Computed values

Task: estimate the r2SCAN result for TcNiP [Pnma].
Answer: density 8.82 g/cm³, energy above competing phases 28 meV/atom, cohesive energy 5.31 eV/atom and states at Fermi level 0.46 per eV per atom

Task: estimate the r2SCAN result for beryllium tungstate [P3_121].
Answer: net magnetic moment 0.00 μB/atom

Task: estimate the r2SCAN result for LiMgZrRh [F-43m].
Answer: density 5.58 g/cm³, cohesive energy 3.99 eV/atom and states at Fermi level 0.691 per eV per atom

Task: estimate the PBE result for Dy3Ga2 [P4/mbm] (no spin).
Answer: volume 25.3 Å³/atom

Q: What does r2SCAN give for lithium metagermanate [Cc]?
A: The density is 3.54 g/cm³ and the cohesive energy is 4.69 eV/atom.
Experimentally, Li2GeO3 (orthorhombic, Cmc21) has a density of 3.53 g/cm³.

Q: What does r2SCAN give for NdAgTe2 [P-3m1]?
A: The formation energy is -1.09 eV/atom.

Task: estimate the r2SCAN+U result for K2CoGeO4 [I-4].
Answer: largest atomic moment 2.50 μB, magnetisation 0.29 T and lead of parallel spins over the best other order 0.0 meV per magnetic atom

Task: estimate the HSE06 result for RhGe3AsP2 [Cm].
Answer: computed band gap 1.08 eV

Task: estimate the r2SCAN+rVV10 result for Cu3Zn(OH)6Cl2 [R-3m] (remark: the magnetic order is undecided).
Answer: largest atomic moment 0.68 μB, magnetisation 0.00 T and lead of parallel spins over the best other order -26 meV per magnetic atom

Q: What does rev-vdW-DF2 give for lutetium oxychloride [R-3m]?
A: The net magnetic moment is 0.00 μB/atom.

Task: estimate the r2SCAN+rVV10 result for CsPaS3 [R-3m].
Answer: volume 32.2 Å³/atom

Task: estimate the r2SCAN result for CsPt3In4 [P4/mmm] (without spin polarization).
Answer: volume 26.5 Å³/atom

Task: estimate the r2SCAN result for CaZn2Ge2 [I4/mmm].
Answer: volume 19.2 Å³/atom
Measurements on CaZn2Ge2 (I4/mmm) find a volume of 19.23 Å³/atom (diffraction).

Q: What does r2SCAN+rVV10 give for CsReCl4 [C2/c]?
A: The lead of parallel spins over the best other order is -112 meV per magnetic atom.

Q: What does r2SCAN give for BaFeO2F [Imma]?
A: The largest atomic moment is 3.66 μB, the magnetisation is 0.00 T and the lead of parallel spins over the best other order is -363 meV per magnetic atom.
As measured, BaFeO2F (6H hexagonal perovskite, P63/mmc) has an ordered moment of 3.65 μB (for Fe, 300 K, neutron powder diffraction).

Task: estimate the r2SCAN result for Li4SeS2 [Cm].
Answer: net magnetic moment 0.00 μB/atom

Task: estimate the r2SCAN result for VRhPd2 [Cmcm].
Answer: net magnetic moment 0.06 μB/atom

Task: estimate the r2SCAN result for TlHoF4 [Cmcm].
Answer: volume 19.9 Å³/atom

Q: What does HSE06 give for AcICl3 [P-1]?
A: The computed band gap is 2.79 eV.

Q: What does r2SCAN give for Be6C2N [I4/mmm]?
A: The formation energy is -0.18 eV/atom.

Q: What does r2SCAN give for Co2TiSi [Fm-3m]?
A: The largest atomic moment is 1.17 μB, the magnetisation is 0.50 T, the size of the spin polarisation at Fermi level is 100 % and the lead of parallel spins over the best other order is 142 meV per magnetic atom.
In experiments on it, the saturation moment per atom is 0.49 μB (L2_1 Heusler, 5 K, SQUID magnetometry).

Task: estimate the G0W0 from r2SCAN result for Ba2PrNbO6 [R-3] (remark: 4f levels left out).
Answer: least direct gap by G0W0 from r2SCAN 5.06 eV and excess of the least direct gap over the band gap by G0W0 from r2SCAN 0.00 eV

Task: estimate the r2SCAN+U+rVV10 result for KFeBr4 [I-42m].
Answer: largest atomic moment 3.90 μB, magnetisation 0.28 T and lead of parallel spins over the best other order 2 meV per magnetic atom

Q: What does r2SCAN+rVV10 give for alpha-tin monosulfide [Pnma] (orbitals: S Sn)?
A: The exfoliation energy is 31.2 meV/Å², the share of S s at the top of a free layer's filled states is 1 %, the share of S p at the top of a free layer's filled states is 60 %, the share of Sn s at the top of a free layer's filled states is 16 %, the share of Sn p at the top of a free layer's filled states is 22 % and the share of S s at the bottom of a free layer's empty states is 14 %.

Q: What does r2SCAN give for MnCoSn [P6_3/mmc]?
A: The formation energy is 0.00 eV/atom.

Q: What does r2SCAN+U give for K2MnSiO5 [P2_1]?
A: The largest atomic moment is 2.50 μB, the magnetisation is 0.00 T and the lead of parallel spins over the best other order is -78 meV per magnetic atom.

Task: estimate the r2SCAN+rVV10 result for Cs2NaSbF6 [Fm-3m].
Answer: volume 18.2 Å³/atom

Q: What does r2SCAN give for TlMn3CrO8 [R-3m]?
A: The largest atomic moment is 2.57 μB, the magnetisation is 0.00 T and the lead of parallel spins over the best other order is -3 meV per magnetic atom.

Task: estimate the r2SCAN result for GdPd2Ge2 [I4/mmm].
Answer: net magnetic moment 0.00 μB/atom

Q: What does r2SCAN give for URuGe [Pnma] (remark: the crystal is unstable)?
A: The energy given off in reacting with ice is 3.42 eV per molecule.

Task: estimate the r2SCAN+rVV10 result for CsAu3Tl2Sb2 [R-3m] (no spin).
Answer: density 9.69 g/cm³ and cohesive energy 3.02 eV/atom

Task: estimate the r2SCAN result for ordered ZrSn0.5Ge0.5Te [P4/nmm].
Answer: net magnetic moment 0.00 μB/atom